r2SCAN gives a (10-11) slab of D019 Fe<sub>3</sub>Ge (thickness t = 12.0 Å) (remark: doubtful) a WF of 4.06 eV.
vdW-DF3-opt1 predicts that a (10-11) slab of LaAl<sub>2</sub>C<sub>2</sub> (space group No. 164) (thickness t = 8.2 Å) has a calculated bandgap energy of 0.00 eV.
AM05 gives a neutral vacant bismuth site in HfTiBi (space group No. 62) (pure-element reservoirs, 24-atom supercell) (remark: doubtful: it includes the strain energy of another functional's geometry) a formation energy of 2.37 eV.
Experiment gives GeI2 (P-3m1) a band gap of 2.59 eV (optical measurement). HISS gives germanium diiodide (space group No. 166) a calculated direct band gap of 2.888 eV and a hole effective mass m<sub>h</sub>* harmonically averaged over directions of 1.424 m₀.
PBEsol predicts that a (001) slab of Ta<sub>2</sub>NbW<sub>3</sub>Mo<sub>6</sub> (space group No. 71) (thickness t = 6.7 Å) has an E<sub>surf</sub> of 3.35 J m⁻².
HSE12s gives a neutral Nb vacancy (8-fold site) in Nb2Te3 (space group P21/m) (30-atom cell) a density of states within about 0.4 eV of the Fermi energy of 0.387 states/eV per atom.
PBEsol predicts that a thin film exposing the (010) face of Ir<sub>2</sub>MnTe<sub>6</sub> (film thickness ~8 Å, plane indexed on the ordered lattice, Nb replacing the outermost Ir atoms) has a net magnetic moment μ of 0.44 Bohr magnetons per atom.
r2SCAN predicts that a (001) slab of Ca<sub>2</sub>Ni (space group No. 63) (thickness t = 4.0 Å) has a density of states within about 0.2 eV of the Fermi energy of 0.700 states/eV per atom.
HSE12 gives a bismuth-for-nickel substitution in δ-Al<sub>3</sub>Ni<sub>2</sub> (1 of 12 replaced) a density of states within about 0.4 eV of the Fermi energy of 0.150 states/eV per atom.
GFN1-xTB (tight binding) gives a lithium-for-niobium substitution in Nb<sub>3</sub>S<sub>4</sub> (space group No. 176) (1 of 12 replaced) a density of states within about 0.4 eV of the Fermi energy of 0.908 states/eV per atom.
HSE06 predicts that a (010) slab of Co<sub>3</sub>PdNi<sub>6</sub> (space group No. 11) (thickness t = 7.0 Å) has a net magnetic moment μ of 1.15 Bohr magnetons per atom.
r2SCAN gives monoclinic lithium hexafluorovanadate(III) a calculated largest spacing between adjacent energy levels near the Fermi level of 1.093 eV and a calculated electronic gap between occupied and empty levels of 1.093 eV.